First-principles data

[G0W0@r2SCAN (with r2SCAN's spin-orbit coupling added)] CaCl4Pb in P4/mmm: computed smallest direct gap from G0W0 with spin-orbit coupling = 5.63 eV, computed Eg,dir − Eg (G0W0+SOC) = 0.80 eV
[r2SCAN+rVV10] 2H-MoSe2: low-frequency dielectric constant = 13.1; vs experiment: static permittivity 20 (in the basal plane)
[r2SCAN+rVV10] K4PtTe2 in R-3m (remark: without LO-TO splitting): top zone-centre optical mode = 187 cm-1
[PBEsol, quasi-harmonic to first order] Zr3Nb2Sn3B in P63/mcm: average linear thermal expansion coefficient at room temperature (PBEsol) = 7.2 ppm/K, average linear thermal expansion coefficient from 300 to 1000 K calculated with PBEsol = 7.7 ppm/K, average Grüneisen parameter at room temperature (PBEsol) = 1.53, αV BT (300 K, PBEsol) = 3.12 MPa/K
[DFT (r2SCAN)] AlAsO4 in I-4: crystallographic density Dx = 2.80 g/cm3; vs experiment: AlAsO4 (P3121): density 3.25 g/cm³
[DD-RSH-CAM with spin-orbit coupling] MoSe4W in P-6m2: computed band gap = 1.44 eV; vs experiment: Mo0.5W0.5Se2 (monolayer, P63/mmc): optical gap 1.65 eV (monolayer, 12 K, photoluminescence)
[hybrid DFT (HSE06)] Co2O6U in P-31m: computed band gap = 2.48 eV
[DFT (r2SCAN)] Cu6P2Se in I4/mmm: net magnetic moment μ = 0.00 μB/atom
[vdW-DF3-opt2] Ag3ClK2 in P321: V/N = 30.7 Å³ per atom
[hybrid DFT (HSE06)] As3CuGa4S2 in I-4m2: computed minimum vertical gap between the valence and conduction bands = 1.14 eV, crystallographic density Dx = 4.92 g/cm3, energy relative to competing phases = 30 meV atom⁻¹
[DFT (r2SCAN)] Ba3GeTe in Pnma: computed minimum vertical gap between the valence and conduction bands = 0.34 eV
[G0W0@r2SCAN] Br5InK4 in I4/m, start: r²SCAN: smallest vertical quasi-particle gap at the G₀W₀ level with an r²SCAN reference = 5.07 eV, G₀W₀/r²SCAN gap difference Eg(direct) − Eg(fundamental) = 0.00 eV
[r2SCAN+rVV10] Br3NbO in C2: V/N = 26.1 Å³ per atom
[hybrid DFT (HSE06)] SrMg2F6 in Fm-3m: enthalpy of formation = -3.75 eV/atom
[r2SCAN+rVV10] F3NaTl2 in I4/mmm: V/N = 18.2 Å³ per atom
[DFT (r2SCAN)] Se2Th in Amm2 (remark: without LO-TO splitting): top zone-centre optical mode = 221 cm-1
[r2SCAN+rVV10] Al2As4Ca3 in Pnnm: average effective mass of the heavier carrier = 0.51 m0
[DFT (r2SCAN)] BaN4SrTh2 in R-3m: optical dielectric constant = 7.67
[linear response in PBEsol] Ca4In2N in Cmmm: total EPC strength = 0.22
[DFT (r2SCAN)] La2NiAgSn2 in P3m1: enthalpy of formation = -0.63 eV/atom
[r2SCAN+rVV10] Sb4Sr in Im-3m: enthalpy of formation = 0.17 eV/atom
[DFT (r2SCAN)] Li3GaAl2O6 in P43212: V/N = 10.6 Å³ per atom
[linear response in PBEsol] Al2PdRu in Fm-3m: total EPC strength = 0.20
[r2SCAN+rVV10, from the optical spectrum] Au4SrZn in P-6m2: intraband plasma frequency = 6.15 eV